C6H5Ag2ClO5S (P21/c): theory against experiment

Volume: experiment: 12.43 Å³/atom (295 K, diffraction) | calculated: r2SCAN+rVV10 11.52 Å³/atom